DFT results

Compound & Symmetry & Theory & Remark & Top optical phonon [cm⁻¹] & experimental value \\
\hline
orthorhombic Hf-Ti compound Hf$_{2}$Ti$_{7}$ & Amm2, orthorhombic & PET-OMat-S (machine-learned potential) & without LO-TO splitting & 238 & - \\
tetragonal Fe-Pt-Pd compound Fe$_{2}$PtPd & P4/mmm, tetragonal & EAM (force field) & without LO-TO splitting & 240 & - \\
rhombohedral MgInAlO$_{4}$ (magnesium indium aluminum oxide) & R3m, rhombohedral & DFT-PBEsol & without LO-TO splitting & 704 & - \\
rhombohedral InAlNSb & R3m, rhombohedral & PET-OMAD-S (machine-learned potential) & without LO-TO splitting & 671 & - \\
orthorhombic InGa$_{2}$Al$_{2}$P$_{5}$ (indium gallium aluminum phosphide) & Imm2, orthorhombic & DFT (LDA) & without LO-TO splitting & 460 & - \\
rhombohedral Cu-Al compound Cu$_{4}$Al$_{3}$ & R$\bar{3}$m, rhombohedral & MACE-MPA-0 (machine-learned potential) & without LO-TO splitting & 289 & - \\
rhombohedral ZnGeN$_{2}$ & R3m, rhombohedral & DFT-PBE & without LO-TO splitting & 741 & ZnGeN2 (Pna21): highest zone-centre phonon = 785.9 cm⁻¹ (single crystal, polarized micro-Raman) \\
Sc2InAl3N6 & P31m & DFT-PBEsol & without LO-TO splitting & 691 & - \\
rhombohedral ScSbSe$_{2}$Te & R3m, rhombohedral & MACE-MPA-0+D3(BJ) (machine-learned potential) & without LO-TO splitting & 237 & - \\
rhombohedral Sn$_{3}$S$_{2}$Se$_{4}$ & R3, rhombohedral & PET-OMat-S+D3(BJ) (machine-learned potential) & without LO-TO splitting & 294 & - \\
Ag2CuAl & Cm & DFT-PBEsol & without LO-TO splitting & 275 & - \\
rhombohedral PbSnSTe & R3m, rhombohedral & DFT-PBE & without LO-TO splitting & 160 & - \\
tetragonal Hf$_{4}$CN$_{2}$ & I$\bar{4}$m2, tetragonal & PET-OMAD-S (machine-learned potential) & without LO-TO splitting & 592 & - \\
monoclinic KLaC$_{2}$O$_{6}$ & Cm, monoclinic & MACE-MPA-0+D3(BJ) (machine-learned potential) & without LO-TO splitting & 1603 & - \\
monoclinic Ga$_{3}$AlAs$_{3}$Sb & Cm, monoclinic & MACE-MPA-0 (machine-learned potential) & without LO-TO splitting & 315 & - \\
orthorhombic Zn$_{5}$S$_{3}$SeTe & Imm2, orthorhombic & DFT-PBEsol & without LO-TO splitting & 311 & - \\
monoclinic MgSn$_{5}$O$_{6}$ (magnesium tin oxide) & Pm, monoclinic & MACE-MPA-0+D3(BJ) (machine-learned potential) & without LO-TO splitting & 561 & - \\
orthorhombic In$_{3}$PAsSb & Imm2, orthorhombic & DFT-PBE & without LO-TO splitting & 272 & - \\
MnFe2Co2 & Immm & MEAM (force field) & without LO-TO splitting & 263 & - \\
monoclinic RuPdGe$_{2}$ (ruthenium palladium germanide) & P2$_{1}$, monoclinic & SevenNet-0 (machine-learned potential) & without LO-TO splitting & 245 & - \\
orthorhombic Mn-Fe compound MnFe$_{3}$ & Cmmm, orthorhombic & MEAM (force field) & without LO-TO splitting & 272 & - \\
monoclinic GaAlSb$_{2}$ (gallium aluminum antimonide) & Cm, monoclinic & PET-MAD-S 1.6 (machine-learned potential) & without LO-TO splitting & 315 & - \\
trigonal HgZnS$_{2}$ (mercury zinc sulfide) & P3m1, trigonal & PET-OMat-S (machine-learned potential) & without LO-TO splitting & 308 & - \\
trigonal In$_{2}$GaSb$_{3}$ (indium gallium antimonide) & P3m1, trigonal & PET-OMat-S (machine-learned potential) & without LO-TO splitting & 191 & - \\